First-principles data

- alpha-MnMoO4-type CrVO4: r2SCAN volume 11.7 Å³/atom; vs measured: volume 11.66 Å³/atom (293 K, diffraction)
- InGa3Te4 [I422, tetragonal]: r2SCAN volume 29.8 Å³/atom
- Th2CI3 [C2/m, monoclinic]: r2SCAN volume 35.2 Å³/atom
- AuIn [Pm-3m, cubic]: r2SCAN volume 20.7 Å³/atom
- NdTb [P63/mmc, hexagonal]: r2SCAN volume 33.7 Å³/atom
- Rb4CdBr6 [R-3c, rhombohedral]: r2SCAN volume 36.9 Å³/atom; vs measured: volume 36.26 Å³/atom (diffraction)
- Bi2GeO5 [Cmc21]: r2SCAN volume 14.7 Å³/atom; vs measured: volume 14.46 Å³/atom (diffraction)
- BiIn2Se3 [Immm]: r²SCAN+rVV10 volume 26.6 Å³/atom
- La5CoIn2 [Pbam, orthorhombic]: r2SCAN volume 31.6 Å³/atom
- Sr3HoRhO6 [R-3c]: r²SCAN+rVV10 volume 14.0 Å³/atom
- L21 LaCu2In: r2SCAN volume 20.1 Å³/atom; vs measured: volume 20.04 Å³/atom (diffraction)
- CuGeON [Pmc21]: r2SCAN volume 13.2 Å³/atom
- NbV2O6 [P1, triclinic]: r²SCAN+U volume 11.4 Å³/atom
- SmPdHg [P-62m]: r²SCAN+rVV10 volume 21.7 Å³/atom; vs measured: volume 21.73 Å³/atom (diffraction)
- Ga5GeAs3Te [P1]: r²SCAN+rVV10 volume 23.9 Å³/atom
- CrGeO4 [Cmmm, orthorhombic]: r2SCAN volume 9.4 Å³/atom
- La4Rh2Br3 [R-3m, rhombohedral]: r²SCAN+D4 volume 30.5 Å³/atom
- KPtAg [Imma, orthorhombic]: r²SCAN+rVV10 volume 20.7 Å³/atom
- Pr3ZrSb5 [P63/mcm]: r2SCAN volume 28.2 Å³/atom
- GeSe2 [I-42d]: r2SCAN volume 28.2 Å³/atom
- HfNb5C5 [C2/m, monoclinic]: r2SCAN volume 12.3 Å³/atom
- HfZrTaW3 [R3m, rhombohedral]: r2SCAN volume 18.7 Å³/atom
- Zr6MnTe2 [P-62m, hexagonal]: r2SCAN volume 21.6 Å³/atom
- GeSiTe3 [P-1]: r²SCAN+rVV10 volume 35.0 Å³/atom